First-principles data

Compound, Symmetry, System, experimental value, Functional, Remark, top zone-centre optical mode [cm⁻¹]
cubic antiperovskite Sr₃SnO, -, "+2.4% (001) biaxial strain, out-of-plane dimension fixed", -, MACE-MPA-0 (machine-learned potential), without LO-TO splitting, 223
AlGaTe₃, P2₁/m, -, -, r2SCAN+D3(BJ), without LO-TO splitting, 302
ScRhNi₂, P4/mmm, -, -, r2SCAN, without LO-TO splitting, 272
LaHBrI, R3m, at p = 2 GPa, -, LDA, without LO-TO splitting, 1068
rutile tin dioxide, P4₂/mnm, (100) in-plane biaxial strain of +2%, "unstrained SnO2 (rutile, P42/mnm): highest zone-centre phonon = 779.5 cm⁻¹ (powder, 80 K, Raman spectroscopy)", PET-OMAD-S+D3(BJ) (machine-learned potential), without LO-TO splitting, 727
Na₃Ba₂CaP₂Sb, Amm2, -, -, r2SCAN, without LO-TO splitting, 221
ordered MgGe₂S₁.₅Se₁.₅, Cm, -, -, MACE-MPA-0 (machine-learned potential), without LO-TO splitting, 280
K₂MgGeSe₄, I-42m, -, -, PBEsol, without LO-TO splitting, 305
ScNi5, F-43m, -, -, PET-OMat-S (machine-learned potential), without LO-TO splitting, 392
Fe2Co, P-3m1, -, -, r2SCAN, without LO-TO splitting, 305
TaAu, P4/nmm, keeping the TaPt lattice, -, r2SCAN, without LO-TO splitting, 160
Sr3Bi2, P-3m1, -, -, HSE06, without LO-TO splitting, 120
ZrSHCl, R3m, +2.4% uniaxial strain along [1-100], -, rVV10, without LO-TO splitting, 1292
CdZn₂SeTe₂, P2, uniaxial strain ∥ [010]: +2.4%, -, PET-OMAD-S (machine-learned potential), without LO-TO splitting, 197
Sn₄PbS₂Se₃, Imm2, -, -, PET-OMat-S (machine-learned potential), without LO-TO splitting, 191
rhombohedral bismuth telluride, -, +3% axial strain along [11-20] at fixed cross-section, "unstrained Bi2Te3 (R-3m): highest zone-centre phonon = 134 cm⁻¹ (single crystal, 298 K, A1g Raman mode, bulk, Raman spectroscopy)", SevenNet-l3i5+D3(BJ) (machine-learned potential), without LO-TO splitting, 134